{"compound": "rhombohedral Mg₃Hg₂SeTe₄", "space_group": "No. 160", "method": "HSE06 hybrid DFT", "lattice constant a [Å]": 4.539, "lattice constant c [Å]": 55.31, "density [g/cm³]": 5.368, "mean distance to the nearest neighbour [Å]": 2.761, "shortest distance from Mg to its first shell of neighbours [Å]": 2.689, "longest distance from Mg to its first shell of neighbours [Å]": 2.809}
{"compound": "tetragonal Cs₂MgSnTe₄", "space_group": "No. 121", "method": "r2SCAN meta-GGA", "elastic constant C33 [GPa]": 47.64, "elastic constant C44 [GPa]": 8.54, "Poisson's ratio (Hill average)": 0.258, "longitudinal speed of sound in a polycrystal [km/s]": 2.469, "transverse speed of sound in a polycrystal [km/s]": 1.410, "elastic Debye temperature [K]": 136.0}
{"compound": "tetragonal LaCoNb₂O₇Br", "space_group": "No. 123", "system": "under biaxial strain of +0.75% in the (001) plane", "method": "r2SCAN meta-GGA", "lattice constant a [Å]": 3.917, "lattice constant c [Å]": 11.76, "density [g/cm³]": 5.300, "mean distance to the nearest neighbour [Å]": 2.056, "shortest distance from Br to its first shell of neighbours [Å]": 2.769, "longest distance from Br to its first shell of neighbours [Å]": 2.769}
{"compound": "tetragonal CsSn₂Br₅", "space_group": "No. 140", "system": "-3% uniaxial deformation along [110]", "method": "HSE06 hybrid DFT", "calculated band gap [eV]": 3.18, "experiment": "unstrained CsSn2Br5 (I4/mcm): optical gap = 3.3 eV (powder, diffuse reflectance)"}
{"compound": "WV2SnS8", "space_group": "P2/m", "method": "rVV10", "mean distance from the W site to its 6 nearest neighbours [Å]": 2.462}
{"compound": "tetragonal TiFe₃Tl₂", "space_group": "No. 123", "method": "PBEsol+DMFT", "largest lasting moment of a d shell in the paramagnet [μB]": 2.193, "largest instantaneous moment of a d shell [μB]": 2.502}
{"compound": "monoclinic V₉Ir", "space_group": "No. 12", "method": "r2SCAN meta-GGA", "volume [Å³ per atom]": 13.3}
{"compound": "trigonal Cs₂CeI₆", "space_group": "No. 164", "method": "SG4", "calculated band gap [eV]": 0.82}
{"compound": "hexagonal LuBr₃", "space_group": "No. 176", "method": "MS0", "remark": "doubtful", "mean electron mass [electron masses]": 1.07}
{"compound": "Ga2TaBiO8", "space_group": "Cmmm", "system": "at 6 GPa", "method": "mBEEF", "volume [Å³ per atom]": 11.0}
{"compound": "trigonal Cd₆S₂SeTe₃", "space_group": "No. 156", "system": "-1% uniaxial deformation along [0001]", "method": "HSE06 hybrid DFT", "calculated smallest direct gap [eV]": 0.997, "energy relative to the unstrained cell [meV/atom]": 0.671, "uniaxial stress, positive in tension [GPa]": -0.586}
{"compound": "Sn2HfF8", "space_group": "C2/m", "method": "sX-LDA", "calculated smallest direct gap [eV]": 4.795}
{"compound": "monoclinic Zr₂HfS₄Se₂", "space_group": "No. 8", "method": "MVS", "remark": "doubtful", "mean electron mass [electron masses]": 0.66}
{"compound": "monoclinic CdZrSi₂O₇", "space_group": "No. 5", "method": "QSGW", "onset of strong absorption (10 per μm) [eV]": 8.172, "reflectance at 589 nm [%]": 6.460, "refractive index at 589 nm": 1.682, "extinction coefficient at 589 nm": 0.000, "refractive index at 193 nm": 1.859, "extinction coefficient at 193 nm": 0.000}
{"compound": "InGa7Se5S3", "space_group": "P3m1", "system": "at 4.5 GPa", "method": "rev-vdW-DF2", "volume [Å³ per atom]": 21.9}
{"compound": "Zr3MoCo2Cu2", "space_group": "P4mm", "system": "on the lattice of Ti3MoCo2Cu2", "method": "r2SCAN meta-GGA", "density of states within about 0.2 eV of the Fermi level [states/eV per atom]": 0.554, "shear modulus (Hill average) [GPa]": 70.45, "Young's modulus (Hill average) [GPa]": 194.7, "elastic constant C11 [GPa]": 395.1, "elastic constant C12 [GPa]": 187.4, "elastic constant C13 [GPa]": 244.9}